Computed values

With HSE06, we obtain for the (0001) facet of Mg$_3$BN$_3$ (magnesium boron nitride) [#176] (11.2 Å film) an ionization potential of 5.51 eV. Calculations on a sheet of CrSCl [Pmmn] (1 layer) with HSE06 yield an ionization potential of 7.48 eV. With r2SCAN, we obtain for the (11-20) surface of Ga2Al2BAs5 [R3m] (7.8 Å film) an ionization potential of 5.35 eV. With r2SCAN, we obtain for the (1 0 0) facet of CuTa$_2$O$_6$ (copper(II) tantalate) [#2] (14.6 Å film) (remark: not the ground state) an ionization potential of 6.14 eV. With r2SCAN, we obtain for the (1 0 0) facet of CdPb$_3$S$_4$ [#44] (8.1 Å film) an ionization potential of 5.02 eV. With r2SCAN, we obtain for the (1 0 0) facet of AuCs$_2$H$_5$ [#107] (6.2 Å film) an ionization potential of 3.20 eV. With r2SCAN, we obtain for a (100) film of B$_2$Ba$_2$CdO$_6$ (about 8 Å thick) an ionization potential of 4.25 eV. Calculations on the (010) surface of HgIn2PbCl4 [C2/m] (10.8 Å film) with HSE06 yield an ionization potential of 5.48 eV. With HISS+SOC, we obtain for the (10$\bar{1}$1) facet of CaSnO$_3$ (calcium tin oxide) [#148] (9.1 Å film) an ionization potential of 6.66 eV. As measured, CaSnO3 (Pnma) has an ionisation energy of 8.207 eV (film, 17 nm, in situ UPS). With r2SCAN, we obtain for the (0 1 0) facet of CdMgSSe [#8] (4.2 Å film) an ionization potential of 6.51 eV. Calculations on the (11$\bar{2}$0) facet of ordered In$_{0.75}$Al$_{0.25}$As [#156] (4.2 Å film) with r2SCAN+rVV10 yield an ionization potential of 5.69 eV. Calculations on a sheet of Br$_2$ISc [#12] (2 layers) with r2SCAN+D3(BJ) yield an ionization potential of 7.06 eV.